DFT results

[DFT (r2SCAN)] monoclinic Pt6Ru2Cr (space group No. 12) (remark: not the ground state; doubtful): near-Fermi-level density of states (DOS, window half-width ≈ 0.2 eV) = 1.090 states/eV per atom, spin polarization around the Fermi energy = 11.28 %, largest atomic spin magnetic moment = 3.021 μ_B
[DFT (PBEsol)] orthorhombic ZnSiO3 (space group No. 72), -1% [001] uniaxial strain: orientationally averaged electronic relative permittivity ε_r,∞ = 2.712, n_avg (long-wavelength limit, mean over directions) = 1.647 [measured: unstrained ZnSiO3 (amorphous): refractive index 1.65 (at 589 nm)]
[SevenNet-0+D3(BJ) (machine-learned potential)] orthorhombic Sc3LaO6 (space group No. 44): formation energy per atom = -3.58 eV atom⁻¹
[GAM] hafnon (HfSiO4), -0.5% [001] uniaxial strain (remark: doubtful): effective mass of electrons = 3.69 m_0
[TM] tetragonal Sn2Nb (space group No. 139) (remark: doubtful: it includes the strain energy of another functional's geometry): energy per atom referenced to the Fddd structure = -10.92 meV atom⁻¹
[DFT (PBEsol)] rhombohedral Sn6AuPt (space group No. 148): lowest zone-center optical phonon frequency (negative if imaginary) = 34.02 1/cm
[HSE06+D3(BJ)] orthorhombic HoSCl (space group No. 59), +1.5% [001] uniaxial strain (remark: doubtful: the run may have ended in a false, metastable or unconverged electronic or spin state): largest atomic spin magnetic moment = 3.949 μ_B
[DFT (PBEsol)] rhombohedral Rh6Ti7 (space group No. 166): V/N = 15.0 Å³ per atom
[DFT (r2SCAN)] In4GaAs3Sb2 (space group Imm2), +0.75% biaxial strain in the (010) plane: near-Fermi-level density of states (DOS, window half-width ≈ 0.2 eV) = 0.523 states/eV per atom, strain energy = 1.196 meV atom⁻¹, average in-plane normal stress (+ tensile, − compressive) = 1.052 GPa
[DFT (PBEsol)] CsNa2P (space group R-3m) (remark: doubtful: the gap is so narrow that the bands may be inverted): harmonic mean of the directional hole effective masses = 0.242 m_0
[DFT (r2SCAN)] rhombohedral Sr2AsCl (space group No. 166): bulk modulus K = 31 GPa
[DFT (r2SCAN)] orthorhombic SnCoCuSe4 (space group No. 74), (001) plane strained biaxially by +1%: calculated band gap E_g = 0.30 eV
[PET-OMat-S+D3(BJ) (machine-learned potential)] monoclinic ordered Ta1.5Nb0.5O5 (space group No. 8), biaxially strained by +1.6% in the (001) plane, cell otherwise fixed: strain energy = 11.98 meV atom⁻¹, average in-plane normal stress (+ tensile, − compressive) = 8.238 GPa
[r2SCAN+D3(BJ)] monoclinic ZrSeTe (space group No. 12), +1.6% [010] uniaxial strain: strain energy = 1.792 meV atom⁻¹, axial stress under uniaxial loading (tensile positive) = 1.322 GPa
[SevenNet-0 (machine-learned potential)] monoclinic GaIn3PAs3 (space group No. 8), (001) plane strained biaxially by -1%: V/N = 27.0 Å³ per atom
[DFT (PBEsol)] monoclinic SnAgCu4 (space group No. 5): lowest zone-center optical phonon frequency (negative if imaginary) = 61.41 1/cm
[PET-MAD-S 1.6 (machine-learned potential)] trigonal Ni2Cu2LiLa (space group No. 164), biaxially strained by +2% in the (10-10) plane, cell otherwise fixed: strain energy = 6.266 meV atom⁻¹, average in-plane normal stress (+ tensile, − compressive) = 3.095 GPa
[DFT (PBEsol)] orthorhombic Ti5Co6Ta (space group No. 65): near-Fermi-level density of states (DOS, window half-width ≈ 0.4 eV) = 1.222 states/eV per atom, spin polarization around the Fermi energy = 6.68 %, largest atomic spin magnetic moment = 0.728 μ_B
[MS2] orthorhombic PdMo (space group No. 51): near-Fermi-level density of states (DOS, window half-width ≈ 0.2 eV) = 0.755 states/eV per atom, ⟨v_F⟩ = 3.827 10⁵ m/s
[hybrid DFT (HSE06)] CrRhF6 (space group P-31c): calculated band gap E_g = 3.74 eV
[rev-vdW-DF2] monoclinic HgCN2 (space group No. 14), (001) plane strained biaxially by -1%: V/N = 15.4 Å³ per atom [measured: unstrained HgCN2 (P21/c): volume 15.25 Å³/atom (diffraction)]
[r2SCAN+rVV10] orthorhombic ordered Sn0.5Ge0.5Se (space group No. 31): distance from tin to the furthest atom in its first coordination sphere = 2.762 Å
[SCAN] hexagonal PtS2 (space group No. 186), same cell size and shape as PbS2: effective mass of electrons = 0.43 m_0
[SCAN] NiAs-type BeTe, external pressure of 10 GPa: V/N = 17.0 Å³ per atom
[PET-OMat-S (machine-learned potential)] rhombohedral MgPb4S2Se3 (space group No. 166): formation energy per atom = -0.67 eV atom⁻¹
[AM05] Au4Ga3P3 (space group P3m1): formation energy per atom = 0.11 eV atom⁻¹
[r2SCAN+SOC] Pt4GeTe5 (space group R-3m), +2.4% biaxial strain in the (11-20) plane: near-Fermi-level density of states (DOS, window half-width ≈ 0.2 eV) = 0.490 states/eV per atom
[TASK] rhombohedral Zn6CdSe7 (space group No. 160): harmonic mean of the directional hole effective masses = 0.534 m_0
[DFT (PBEsol)] hexagonal Pd2Si (space group No. 194), external pressure of 15 GPa: near-Fermi-level density of states (DOS, window half-width ≈ 0.2 eV) = 0.403 states/eV per atom
[MS0] trigonal VNbBr6 (space group No. 162), same cell size and shape as NbVI6: net magnetic moment μ = 0.25 μ_B/atom
[MACE-MPA-0 (machine-learned potential)] tetragonal InZn2Gd2 (space group No. 127): V/N = 23.7 Å³ per atom
[HSE06+D3] triclinic C16H10HgN4O2 (space group No. 2): calculated band gap E_g = 2.92 eV